We ran PBEsol on Mo3Ag [#223] and found that its lowest optical phonon at the zone centre (negative if imaginary) is 104.5 cm⁻¹, its electron-phonon coupling constant λ is 0.606 and its electrons' mean free path at 300 K is 3.291 nm. When ZrTi2TaN4 [P4mm] is calculated with MACE-MPA-0 (machine-learned potential), the formation energy is -1.54 eV per atom. We ran r²SCAN on Ga2AlAs3 [#119] (uniaxially strained by +2.25% along [100]) and found that its volume is 23.1 Å³ per atom. We ran PBEsol on SrWSe4 [#88] and found that its density is 5.616 g/cm³, its mean distance to the nearest neighbour is 2.463 Å, its lattice constant a is 6.518 Å, its lattice constant c is 16.35 Å and its mean distance from the Se site to its first shell of neighbours is 2.322 Å. We ran PW91 on yttrium hypocarbide [#166] and found that its volume is 23.0 Å³ per atom. When it is measured, the volume is 22.71 Å³/atom (diffraction). We ran PBEsol on zinc-blende InP [F-43m] (at 3 GPa) and found that its mean lattice thermal conductivity at 300 K is 58.16 W/(m K) and its mean lattice thermal conductivity at 300 K with a single isotope of each element is 58.88 W/(m K). In the lab, InP (zincblende, F-43m) at ambient pressure shows a thermal conductivity of 68 W/(m K) (298 K). We ran LDA on VRuSi [#216] and found that its volume is 14.8 Å³ per atom. When LiBC [P63/mmc] (at 12 GPa) is calculated with PBEsol, the volume is 6.9 Å³ per atom.